First-principles data

CoNiCu2 [P4mm]
functional: DFT-PBEsol
net magnetization: 0.50 Bohr magnetons per atom

lead zirconate titanate 50/50 [Pmm2]
functional: DFT-PBE
ΔHf: -2.37 eV per atom

MgLaScO4 [I4mm], 4 GPa
functional: MACE-MPA-0+D3(BJ) (machine-learned potential)
mean atomic volume: 11.9 Å3/atom

MnCoGe [P63/mmc]
functional: DFT-PBEsol
lattice parameter a: 4.023 Å
length of lattice vector c: 5.022 Å
volumetric mass density: 8.801 g/cc
average nearest-neighbor distance ⟨dNN⟩: 2.385 Å
shortest bond length from Co to its first coordination sphere: 2.322 Å
maximum distance from Co to its first-shell neighbors: 2.640 Å
expt.: a = 4.067, c = 5.284 Å (neutron diffraction)

PbGeSi4N8 [Pm]
functional: PET-MAD-S 1.6 (machine-learned potential)
B0: 168 GPa

rutile magnesium difluoride, biaxially strained by -1.2% in the (001) plane
functional: DFT-PBEsol
ε(0): 5.3
expt.: unstrained MgF2 (P42/mnm): static permittivity = 5.5

Cs2HgF4 [I4/mmm], biaxially strained by +3% in the (001) plane
functional: DFT (LDA)
mean atomic volume: 21.4 Å3/atom

TaNbN2 [P-6]
functional: DFT-PBE
ΔHf: -1.17 eV per atom